DFT results

Q: What does DD-r²SCANH with spin-orbit coupling give for InAlN2 (space group Pna21)?
A: The calculated bandgap energy is 3.30 eV.
Measurements on Al0.5In0.5N (alloy, wurtzite, P63mc) find an optical gap of 2.56 eV (film, sputtered on sapphire, degenerate n-type 10^20-10^21 cm-3, Burstein-Moss shifted).

Q: What does r²SCAN+U+rVV10 with independent particles and r²SCAN+U+rVV10's gap, where absorption reaches 1 per μm give for monoclinic RbMo3Cl7 (space group No. 15)?
A: The E(α = 1 μm⁻¹) is 3.17 eV.

Q: What does Boltzmann equation in r²SCAN+rVV10 give for orthorhombic Mg2HgTe3 (space group No. 44) (temperature: 300)?
A: The direction-averaged lattice thermal conductivity κL at 300 K from dispersion-corrected r2SCAN is 1.7 W/m·K, the lattice thermal conductivity along the least conductive direction at 300 K (BTE, r2SCAN) is 1.43 W/m·K, the ratio of maximum to minimum directional lattice thermal conductivity at 300 K from the Boltzmann transport equation with the r2SCAN functional is 1.41, the average frequency-normalised phonon linewidth at 300 K (Boltzmann transport, r2SCAN) is 3.00 % and the wave-like tunneling fraction of the lattice thermal conductivity at 300 K from the Boltzmann transport equation with r2SCAN is 4.00 %.

Task: estimate the r²SCAN result for tetragonal Zr2Co2In(100) (space group No. 127).
Answer: surface energy 1.94 J m-2

Q: What does r²SCAN give for monoclinic Y3AsSe2 (space group No. 12)?
A: The atomic volume is 24.2 Å³ per atom.

Task: estimate the Boltzmann equation in r²SCAN+rVV10, with Pb's mass set to 118.7 result for rhombohedral PbGeO3 (space group No. 148) (temperature: 300, mass of: Pb, mass: 118.7).
Answer: coherence fraction κC/(κP + κC) at 300 K from r2SCAN BTE calculations with one element's mass modified 1.75 %, four-phonon contribution to the total scattering rate of heat-carrying phonons at 300 K with one element's mass modified (BTE, r2SCAN) 2.6 %, phonon MFP at 50% κL accumulation at 300 K from the r2SCAN BTE with the atomic mass of one element modified 97.1 nm, κL along a at 300 K (BTE, r2SCAN, one element's mass modified) 20.27 W/m·K, b-axis lattice thermal conductivity at 300 K (BTE, r2SCAN) with the atomic mass of one element changed 20.27 W/m·K and κL along c at 300 K (r2SCAN BTE, mass of one atomic species changed) 2.17 W/m·K

Task: estimate the HSE result for tetragonal TlYTe4 (space group No. 125).
Answer: largest principal value of the lattice thermal conductivity tensor at 300 K (HSE06, phonon BTE) 0.75 W/m·K

Q: What does Boltzmann equation in r²SCAN+rVV10 give for tetragonal ordered MgSn0.5Si0.5As2 (space group No. 82)?
A: The wave-like tunneling fraction of the lattice thermal conductivity at 300 K from the Boltzmann transport equation with r2SCAN is 0.43 %, the ratio of maximum to minimum directional lattice thermal conductivity at 300 K from the Boltzmann transport equation with the r2SCAN functional is 1.01, the lattice thermal conductivity along the least conductive direction at 300 K (BTE, r2SCAN) is 13.28 W/m·K, the average frequency-normalised phonon linewidth at 300 K (Boltzmann transport, r2SCAN) is 0.66 % and the direction-averaged lattice thermal conductivity κL at 300 K from dispersion-corrected r2SCAN is 13.3 W/m·K.

Task: estimate the G0W0 with the Bethe-Salpeter equation (from r²SCAN) result for ilmenite-type TlSbO3 (remark: estimated for the indirect exciton, with the direct one at 4.18 eV).
Answer: calculated optical gap E_opt from G_0W_0 plus the Bethe-Salpeter equation 3.86 eV

Task: estimate the r²SCAN result for orthorhombic SrNiGe2 (space group No. 63).
Answer: E_f -0.55 eV/atom

Q: What does r²SCAN+rVV10 give for Hf3AlC2 MAX phase (space group No. 194)?
A: The atomic volume is 15.2 Å³ per atom.

Task: estimate the r²SCAN result for LaTi4Se8 (space group C2).
Answer: atomic volume 25.1 Å³ per atom

Q: What does r²SCAN give for orthorhombic Li6Sr5 (space group No. 65)?
A: The ρλ product is 19.7 10⁻¹⁶ Ω m², the ρ0λ along the optimal transport axis is 15.7 10⁻¹⁶ Ω m², the resistivity–mean free path product along the least favorable axis is 22.6 10⁻¹⁶ Ω m² and the current spin polarisation (positive for majority spin) is 0.00 %.

Task: estimate the r²SCAN, from the elastic constants result for tetragonal Ga2SiTe (space group No. 122).
Answer: polycrystalline longitudinal sound velocity 4.70 km/s, shear-wave speed in the polycrystal 2.74 km/s and Debye characteristic temperature from elastic data 304 K

Q: What does Boltzmann equation in r²SCAN give for wurtzstannite Cu2ZnSiSe4?
A: The wave-like tunneling fraction of the lattice thermal conductivity at 300 K from the Boltzmann transport equation with r2SCAN is 2.86 %, the ratio of maximum to minimum directional lattice thermal conductivity at 300 K from the Boltzmann transport equation with the r2SCAN functional is 1.28, the lattice thermal conductivity along the least conductive direction at 300 K (BTE, r2SCAN) is 4.22 W/m·K, the mean relative phonon linewidth at 300 K (r2SCAN) is 2.1 % and the r2SCAN BTE lattice thermal conductivity at 300 K, averaged over x, y and z is 4.88 W/m·K.

Task: estimate the a thermal average over PBEsol's bands (fitted to HSE06's, with spin-orbit coupling) result for MgCdSi2P4 (space group I-4).
Answer: hole transport effective mass m*σ from HSE06 bands 0.602 m0

Q: What does HSE give for tetragonal Ag2CdO4 (space group No. 141)?
A: The κ_lat (a axis, 300 K, HSE06 BTE) is 22.63 W/m·K, the lattice thermal conductivity along the b axis at 300 K from the Boltzmann transport equation with HSE06 is 22.63 W/m·K, the c-axis lattice thermal conductivity at 300 K from the Boltzmann transport equation with HSE06 is 2.52 W/m·K, the Λ50 at 300 K (phonon BTE, HSE06) is 41.2 nm, the average lattice thermal conductivity without isotope scattering at 300 K from the Boltzmann transport equation using HSE06 is 16.19 W/m·K and the proportion of heat-carrying phonon scattering due to 4-phonon interactions at 300 K (Peierls-Boltzmann equation, HSE06 hybrid functional) is 9.5 %.

Task: estimate the r²SCAN+U result for K2Fe2O(BO3)2 (space group P321).
Answer: atomic volume 14.7 Å³ per atom
In the lab, it shows a volume of 14.46 Å³/atom (93 K, diffraction).

Q: What does HSE give for monoclinic Li2SnSe3 (space group No. 9)?
A: The magnetic moment per atom is 0.00 μ_B/atom.

Task: estimate the HSE result for α-CuInSe2.
Answer: calculated smallest direct gap 0.77 eV
Measurements on it find a band gap of 1.04 eV (chalcopyrite, 300 K).

Task: estimate the r²SCAN result for tetragonal LiZn2GaSe4 (space group No. 121).
Answer: B0 52 GPa

Q: What does r²SCAN give for cubic Fe10GaB3 (space group No. 225)?
A: The magnetic moment per atom is 1.68 μ_B/atom.

Task: estimate the HSE result for gamma-Li2BeSiO4.
Answer: calculated smallest direct gap 7.69 eV

Task: estimate the r²SCAN result for orthorhombic LaNiGe2 (space group No. 63).
Answer: intrinsic coherence length ξ0 from r²SCAN 1784 nm, λL (clean limit, r2SCAN) 55 nm, r2SCAN-calculated λ × mean-squared phonon energy 115 meV² and Allen-Dynes logarithmic average frequency ωln calculated with the r2SCAN functional 14.8 meV

Task: estimate the HSE result for monoclinic NdTaO4 (space group No. 14).
Answer: crystal density 8.15 g/cm^3 and energy relative to the most stable decomposition products 15 meV per atom

Q: What does Boltzmann equation in the hybrid HSE06 give for monoclinic Li2BeSiS4 (space group No. 7) (temperature: 300)?
A: The directionally averaged HSE06 κL at 300 K is 13.4 W/m·K, the min. principal κL (300 K, BTE, HSE06) is 13.01 W/m·K, the κL anisotropy (max/min) at 300 K from the HSE06 phonon BTE is 1.06, the HSE06-BTE average phonon linewidth normalized by frequency at 300 K is 0.96 % and the relative coherence contribution to the lattice thermal conductivity at 300 K (BTE, HSE06) is 1.24 %.

Task: estimate the r²SCAN result for Ti4GaC3 (space group P63/mmc).
Answer: ratio of the second-largest to the largest principal plasma energy 1, integrated solar absorptance A_sol of an optically flat surface 47 %, daylight transmittance at a film thickness of 200 nm 0.00 %, plasmonic figure of merit −ε′/ε″ at 555 nm 0.00, reflectance (555 nm) 52 % and ΔR between polarizations at 555 nm 5 points

Q: What does r²SCAN+rVV10 give for tetragonal Ba2ZnIn7 (space group No. 99)?
A: The E_f is -0.50 eV/atom.

Q: What does r²SCAN+U give for γ-CuMoO4?
A: The calculated smallest direct gap is 2.11 eV and the calculated Eg^SOC is 2.07 eV.

Q: What does r²SCAN with the gap of VASP's G0W0@r²SCAN, with independent particles give for NiGaAlO4 (space group Imma) (gap: G0W0, wavelength: 248, period: 100, width: 30, height: 150)?
A: The real part of the film's complex refractive index at 248 nm is 2.19 and the film extinction coefficient at 248 nm is 0.30.

Q: What does r²SCAN give for orthorhombic Sr5Ag2O8 (space group No. 71) (temperature: 300)?
A: The phonon thermal conductivity along the c axis at 300 K from r2SCAN Boltzmann transport calculations is 1.82 W/m·K.

Q: What does Boltzmann equation in r²SCAN give for InAlSe2 (space group I4/mcm)?
A: The wave-like tunneling fraction of the lattice thermal conductivity at 300 K from the Boltzmann transport equation with r2SCAN is 7.98 % and the average frequency-normalised phonon linewidth at 300 K (Boltzmann transport, r2SCAN) is 5.58 %.